DFT results

## Ba2LaRuO6 [R-3, rhombohedral], uniaxial strain ε = +2% along [0001]
B1WC results
remark: not the ground state
maximum local spin moment: 2.104 μB
experiment: unstrained Ba2LaRuO6 (P-1): ordered moment = 1.96 μB (powder, for Ru, neutron diffraction)

## InGaO3 [R3c, rhombohedral], (0001) biaxial strain, ε = -0.75%
AM05 results
calculated VBM–CBM gap: 1.9 eV
experiment: unstrained InGaO3 (β-Ga2O3 type, C2/m): band gap = 3.3 eV (approximate)

## BaMg5P4 [P-3m1, trigonal], uniaxially strained by +2.25% along [1-100], zero transverse strain
DFT (PBEsol) results
lowest zone-center optical phonon frequency (negative if imaginary): 71.48 1/cm
average electronic part of the relative permittivity: 9.195
orientationally averaged refractive index in the long-wavelength limit: 3.032

## SrPbAlTaO6 [F-43m, cubic]
r2SCAN meta-GGA results
hole eff. mass (directional harmonic avg.): 0.972 m₀
max. Γ phonon freq. (computed cell): 852.7 1/cm

## K2CdSnS4 [I-4]
DFT-LDA results
volume per atom: 26 Å³ per atom

## La2CoSn [R3m, rhombohedral]
HSE06 hybrid DFT results
volume per atom: 27 Å³ per atom

## gallium(III) oxide [Pbcn, orthorhombic]
r2SCAN meta-GGA results
volume per atom: 9 Å³ per atom
experiment: Ga2O3 (C2/m): volume = 10.44 Å³/atom (273 K, diffraction)

## V4CuZn [P4/mmm, tetragonal]
PET-OMat-S (machine-learned potential) results
remark: doubtful: the cell is unstable against strain in DFT
C11: 263.2 GPa
C12: 104.5 GPa
C13: 109.3 GPa
C33: 240.5 GPa
C44: 59.67 GPa

## PdTe5 [P2/m, monoclinic]
WC results
volume per atom: 28 Å³ per atom

## AlB2-type ZrB2 [P6/mmm], -0.5% biaxial strain in the (10-10) plane
MACE-MPA-0 (machine-learned potential) results
volume per atom: 10 Å³ per atom
experiment: unstrained ZrB2 (P6/mmm): volume = 10.18 Å³/atom (diffraction)

## Ba3MgAg2 [P4/mmm]
DFT (PBEsol) results
volume per atom: 34 Å³ per atom

## WMo2S5Te [P3m1], +1% biaxial strain in the (0001) plane
HISS+SOC results
calculated VBM–CBM gap: 0.0 eV

## GeHfO3 [R3m]
r2SCAN meta-GGA results
volume per atom: 14 Å³ per atom

## AgGeSeF [P4/nmm, tetragonal]
DFT (PBEsol) results
remark: without LO-TO splitting
maximum zone-center phonon frequency (no LO-TO splitting): 250 1/cm

## Hg2ZnSeTe2 [I-4m2, tetragonal]
PET-MAD-S 1.6 (machine-learned potential) results
volume per atom: 31 Å³ per atom

## Si5Sn [P3m1, trigonal]
r2SCAN meta-GGA results
remark: doubtful: the gap is so narrow that the bands may be inverted
electron band mass: 0.28 m₀

## CaInFeF6 [P312, trigonal]
HSE06 hybrid DFT results
volume per atom: 18 Å³ per atom

## InGaAl3P5 [Imm2]
optB88-vdW results
calculated E_g (direct): 1.678 eV

## CdHgZn2Se4 [Cm, monoclinic], uniaxial strain ε = +1% along [100]
DFT (PBEsol) results
E_strained − E_unstrained: 0.436 meV atom⁻¹
uniaxial stress (+ tensile, − compressive): 0.556 GPa

## Cs4Ba3SrAs2Sb2 [Fmm2, orthorhombic]
DFT (PBEsol) results
remark: doubtful
average electronic part of the relative permittivity: 6.839
orientationally averaged refractive index in the long-wavelength limit: 2.615

## NbPtPd4 [P2/m]
r2SCAN meta-GGA results
volume per atom: 15 Å³ per atom

## MoAu [Pmmn, orthorhombic]
rMS-RPBEl results
calculated VBM–CBM gap: 0.0 eV

## TaCrC [P3m1, trigonal]
MACE-MPA-0 (machine-learned potential) results
remark: without LO-TO splitting
maximum zone-center phonon frequency (no LO-TO splitting): 505 1/cm

## Be4Zn2S3Se3 [P3m1, trigonal]
HSE06 hybrid DFT results
calculated VBM–CBM gap: 3.1 eV